Calculated properties

Within DFT-r2SCAN, the platinum cadmium oxide Pt₃CdO₆ (space group Cmmm) is found to have a calculated direct band gap of 0.370 eV.
Within rSCAN, Ta2TiC3 (space group I4/mmm) is found to have a density of states N(E) averaged over approximately EF ± 0.2 eV of 0.297 states/eV per atom.
W3MoGeSi7 (space group Pmm2) (+2.25% shear strain between [001] and [010]) was studied in PET-MAD-S 1.6 (machine-learned potential), where its energy relative to the unstrained structure equals 3.682 meV per atom and its shear stress component equals 3.926 GPa.
the tantalum niobium oxide TaNbO₅ (space group Pm) was studied in DFT-PBE (remark: doubtful), where its effective mass of electrons equals 0.55 m_e.
MgGe₂PbO₅ (space group P3m1) (at a pressure of 0.5 GPa) was studied in rVV10 (remark: doubtful: the gap is so narrow that the bands may be crossed or inverted), where its calculated energy gap equals 0.1 eV.
In7GaP6As2 (space group Pm) was studied in MACE-MPA-0+D3(BJ) (machine-learned potential), where its polycrystalline shear modulus in the Voigt-Reuss-Hill approximation equals 26.96 GPa and its modulus of elasticity (Hill average) equals 71.63 GPa.
Within SevenNet-l3i5+D3(BJ) (machine-learned potential), ditantalum pentoxide (space group I4/mmm) is found to have an average volume per atom of 19 Å³/atom. In experiments on Ta2O5 (Pmmm), the volume is 12.73 Å³/atom (diffraction).
Zn3CdF8 (space group Pm-3m) was studied in GW (G₀W₀@PBE), where its calculated energy gap equals 5.5 eV.
Ag₂Bi₂PNCl₂ (space group R3m) (at a pressure of 1.5 GPa) was studied in rVV10, where its density of states N(E) averaged over approximately EF ± 0.2 eV equals 0.392 states/eV per atom.
the tungsten niobium carbide W₂NbC₃ (space group P-3m1) was studied in DFT-PBEsol, where its total DOS at the Fermi energy equals 0.418 states/eV per atom.
Within MACE-MPA-0 (machine-learned potential), intermetallic NiCuAl₂ (space group P4/mmm) (under biaxial strain of +1.2% in the (001) plane) is found to have a lowest Γ-point phonon frequency excluding acoustic modes (imaginary reported as negative) of 133.7 1/cm.
Within PET-MAD-S 1.6 (machine-learned potential), HfZr₃CN₃ (space group R3m) (under biaxial strain of +2.4% in the (0001) plane) is found to have an energy relative to the unstrained structure of 17.46 meV per atom and a mean biaxial stress (tension positive) of 9.384 GPa.
Within PET-OMat-S (machine-learned potential), Ca3SbN (space group Pm-3m) (+2% uniaxial strain along [110], other dimensions held) is found to have a lowest Γ-point phonon frequency excluding acoustic modes (imaginary reported as negative) of 94.15 1/cm.
CoCuPt (space group P63/mmc) (on the lattice of CoCuIn) was studied in DFT-PBEsol, where its magnetic moment equals 0.7 μB/atom.
Within HSEsol, LiBSiO₄ (space group I-4) is found to have a calculated direct band gap of 9.002 eV.
Within PET-OMAD-S (machine-learned potential), Ti3AlC2 (space group P63/mmc) (-2% biaxial strain in the (0001) plane) is found to have an energy relative to the unstrained structure of 11.71 meV per atom and a mean biaxial stress (tension positive) of -7.766 GPa.
Within rev-vdW-DF2, Ti₂SSe₃ (space group P3m1) is found to have an average volume per atom of 22 Å³/atom.
demicheleite-(I) (bismuth thioiodide) was studied in PBE+D3(BJ), where its maximum first-shell bond length around iodine equals 3.219 angstrom.
Al₃NPSb (space group Cm) (ε_[100] = +1%, uniaxial) was studied in PET-MAD-S 1.6 (machine-learned potential), where its average volume per atom equals 19 Å³/atom.
magnesium metavanadate (space group C2/m) (at a pressure of 2 GPa) was studied in DFT-PBEsol, where its average volume per atom equals 11 Å³/atom. When MgV2O6 (C2/m) at ambient pressure is measured, the volume is 11.28 Å³/atom (diffraction).
BiRuO3 (space group R3c) (+1.2% uniaxial strain along [0001]) was studied in DFT-r2SCAN, where its density of states N(E) averaged over approximately EF ± 0.2 eV equals 0.632 states/eV per atom, its energy relative to the unstrained structure equals 0.206 meV per atom and its uniaxial stress (tension positive) equals 0.761 GPa.
zinc blende germanium carbide was studied in DFT-r2SCAN, where its formation energy per atom equals 0.3 eV per atom.
Within PBE+U, intermetallic EuHg₂Cd₂ (space group P4₂/mnm) is found to have an average volume per atom of 27 Å³/atom.
Within SevenNet-0+D3(BJ) (machine-learned potential), the hafnium zirconium sulfide Hf₂ZrS₆ (space group R-3) (under biaxial strain of -1% in the (0001) plane) is found to have a lowest Γ-point phonon frequency excluding acoustic modes (imaginary reported as negative) of 61.76 1/cm.